[LAK] spinel FeV₂O₄: calculated minimum direct band gap = 0.65 eV
[B3LYP] CuHg(SeO₃)₂ [P2₁/c, monoclinic], with r2SCAN cell and atomic positions: calculated minimum direct band gap = 3.88 eV
[HSE06, corrected for spin-orbit coupling] Na₂CdSnS₄ [C2, monoclinic]: calculated bandgap = 3.1 eV
[r2SCAN] gamma′-Ni₃Al: second-order elastic constant C33 = 276 GPa, second-order elastic constant C44 = 154 GPa, second-order elastic constant C66 = 154 GPa; vs experimental value: C44 120 GPa (γ')
[BLYP] orthorhombic perovskite NaOsO₃: calculated minimum direct band gap = 0.20 eV; vs experimental value: band gap 0.1 eV (extrapolated to 0 K, by optical conductivity)
[rVV10] C15 CePt₂: average volume per atom = 20 Å^3/atom
[vdW-DF3-opt2] D022 TiAl₃: ΔE_f = -0.4 eV per atom; vs experimental value: formation enthalpy -146.4 kJ/mol (DO22, 298 K)
[revPBE] NaI [Fm-3m]: speed of sound for longitudinal waves = 2.56 km/s, S-wave velocity V_S = 1.46 km/s, θ_D = 145 K; vs experimental value: longitudinal speed of sound 2.72 km/s (298 K), transverse speed of sound 1.518 km/s (NaCl structure, polycrystal, derived from elastic constants and density, VRH average), Debye temperature 164 K (cubic, single crystal)
[HSE06] α-La: effective isotropic shear modulus μ = 14.5 GPa, polycrystalline Young's modulus E = 36.4 GPa, isotropic Poisson's ratio = 0.257, second-order elastic constant C11 = 46.3 GPa, second-order elastic constant C12 = 18.3 GPa, second-order elastic constant C13 = 11.7 GPa; vs experimental value: shear modulus 14.9 GPa (dhcp), Young's modulus 38.4 GPa (hcp), Poisson's ratio 0.28 (dhcp, 300 K)
[r2SCAN] anatase TiO₂ [I4₁/amd, tetragonal] (remark: without LO-TO splitting): highest phonon wavenumber at q = 0 (without LO–TO splitting) = 631 cm-1; vs experimental value: highest zone-centre phonon 639 cm⁻¹ (anatase, powder, Raman)
[MS2] C15 LaRh₂: net magnetic moment μ = 0.0 μB/atom
[r2SCAN] CuFeSe₂ [P-42m, tetragonal]: average volume per atom = 21 Å^3/atom; vs experimental value: CuFeSe2 (P-42c): volume 21.12 Å³/atom (diffraction)